DFT results

At the r2SCAN-L level, Hf2ZrSe4Te2 (C2/m) shows a theoretical band gap of 0.16 eV.

Experimentally, unstrained UCu2Si2 (I4/mmm) has a band gap of 0 eV (a metal, no gap). At the optB88-vdW level, tetragonal uranium copper silicide UCu2Si2 (P4/nmm, #129) (+3% biaxial strain in the (100) plane) shows a theoretical band gap of 0.00 eV.